formula & space group & case & theory & V/N [Å³ per atom] & experimental value \\
\hline
RuCoNiAl$_{3}$ & P4mm, #99 & (110) plane strained biaxially by +2% & HSE03 & 12.5 & - \\
Ga$_{5}$P$_{4}$Sb & R3m, #160 & - & GFN1-xTB (tight binding) & 23.7 & - \\
InClBr$_{2}$ & P1, #1 & - & HSE06+D3(BJ) & 28.9 & - \\
AlIn$_{2}$Se$_{2}$S$_{2}$ & C2/m, #12 & - & SG4 & 21.3 & - \\
Mg5CdTe3Se3 & Pmm2 & - & vdW-DF2 & 26.0 & - \\
Ca$_{2}$PtGaN & P4/mmm, #123 & - & r2SCAN+SOC & 19.2 & - \\
BaLa$_{2}$O$_{2}$ & I4/mmm, #139 & - & PBEsol & 33.0 & - \\
Sc$_{3}$InAl$_{2}$N$_{6}$ & P3m1, #156 & - & r2SCAN+SOC & 10.6 & - \\
Zr3NiCu2Al3 & P-62m & - & EAM (force field) & 16.5 & - \\
LaAuSeTe & R-3m, #166 & - & SevenNet-l3i5 (machine-learned potential) & 32.3 & - \\
RuRh2Pt & P4/mmm & - & MACE-MPA-0 (machine-learned potential) & 14.4 & - \\
BaSr$_{3}$S$_{4}$ & P4/mmm, #123 & - & PBEsol & 28.1 & - \\
SrAgGaGe$_{2}$ & I-4m2, #119 & - & PET-MAD-S 1.6 (machine-learned potential) & 21.6 & - \\
RhSn$_{2}$ & I4/mcm, #140 & - & r2SCAN+rVV10 & 19.4 & volume = 19.37 Å³/atom (diffraction) \\
wurtzite cadmium monosulfide & P6$_{3}$mc, #186 & uniaxial strain ∥ [11-20]: -1% & PET-OMAD-S (machine-learned potential) & 24.7 & unstrained CdS (P63mc): volume = 25.12 Å³/atom (diffraction) \\
GaAl$_{3}$P$_{2}$NAs & Pm, #6 & - & PBEsol & 18.0 & - \\
trigonal Zr3SSeTe4 & No. 156 & -1% biaxial strain parallel to (0001) & LDA & 25.7 & - \\
RbKS & F-43m, #216 & - & r2SCAN & 36.7 & - \\
HfRuIrAl & F-43m, #216 & uniaxial strain ∥ [111]: +1% & LDA & 14.8 & - \\
Sr$_{2}$Au$_{4}$ZnAgAl$_{4}$ & C2/m, #12 & - & PET-OMat-S (machine-learned potential) & 21.4 & - \\
LaYPt$_{2}$ & Amm2, #38 & - & MACE-MPA-0 (machine-learned potential) & 24.1 & - \\
Sc2PdAu3 & P4mm & - & PET-OMat-S (machine-learned potential) & 18.3 & - \\
TiNb$_{2}$V$_{2}$N$_{5}$ & P3m1, #156 & - & PBEsol & 9.5 & - \\
Sc2AlN3 & I4/mmm & -1% biaxial strain in the (001) plane & TM & 10.4 & - \\